Simulation summary

DFT-HSE06 predicts that NaBaP in #189 has an average volume per atom of 28.4 Å3/atom. Measurements on it find a volume of 28.37 Å³/atom (diffraction). DFT-r2SCAN predicts that TaSe5 in #63 has an avg. imaginary dielectric constant from band-to-band transitions (800–2500 nm) of 21.0, an average 700–1350 nm optical absorption per particle volume for a small spherical nanoparticle in water of 6.0 μm² per μm³ and an average 400–700 nm optical absorption per particle volume for a small spherical nanoparticle in water of 17.8 μm² per μm³. phonons at Γ and the response to a field (r2SCAN) predicts that Sr3ZnON2 in #123 has an εs (AMSET input) of 17.4 and a ħω_po of 44 meV. r2SCAN+rVV10 predicts that a (02-21) slab of TeO3 in #167 has a specific surface energy of 1.68 J/m^2. DFT-r2SCAN gives Ca3La3Au4 in Amm2 a bulk elastic modulus of 52 GPa. DFT-r2SCAN predicts that InAlO3 in #194 has a theoretical minimum direct energy gap of 3.36 eV. DFT-r2SCAN predicts that Gd3CuO6 in #2 has a shear modulus of elasticity of 59 GPa and a Young modulus of 155 GPa. r2SCAN+U gives MnVO4 in #62 (temperature: 300) (remark: without scattering by spins) a r2SCAN+U Boltzmann-transport lattice thermal conductivity κl along the highest-κ direction at room temperature of 5.08 W m⁻¹ K⁻¹, a directionally averaged isotopically pure lattice thermal conductivity κ_lat at room temperature from the Boltzmann transport equation with r²SCAN+U of 4.87 W m⁻¹ K⁻¹, a r2SCAN+U phonon thermal conductivity in the a direction at room temperature from Boltzmann transport theory of 5.01 W m⁻¹ K⁻¹, a b-axis κL at room temperature from the phonon BTE with r2SCAN+U of 4.46 W m⁻¹ K⁻¹ and a phonon thermal conductivity in the c direction at room temperature from the BTE with r2SCAN+U force constants of 5.08 W m⁻¹ K⁻¹.